Simulation summary

At the optB88-vdW level, Sr₂TiHfO₆ (P4/mmm) (under 3 GPa pressure) shows a volume of 13 Å^3/atom.
At the DFT-PBEsol level, Hg4S2TeSe (P-4m2) (+3.6% biaxial strain in the (110) plane) shows a volume of 29 Å^3/atom.
According to PET-MAD-S 1.6 (machine-learned potential), MoW₂N₃ (P-62c) (ε_biax = +2% in the (11-20) plane) (remark: doubtful) has a volume of 10 Å^3/atom.
At the DFT (LDA) level, zinc-blende gallium arsenide (F-43m) shows a volume of 22 Å^3/atom. Measurements on it find a volume of 22.59 Å³/atom (diffraction).
According to Stillinger-Weber (force field), HgZn₇S₆Te₂ (P3m1) has a volume of 23 Å^3/atom.
According to DFT (LDA), Li₂VSe₂ (P-4m2) (non-spin-polarized) has a volume of 19 Å^3/atom.
According to PET-OMAD-S (machine-learned potential), Sr4In2PN (Amm2) (-1% uniaxial strain along [100]) has a volume of 29 Å^3/atom.
At the SevenNet-l3i5 (machine-learned potential) level, zinc-blende copper(I) fluoride shows a volume of 14 Å^3/atom.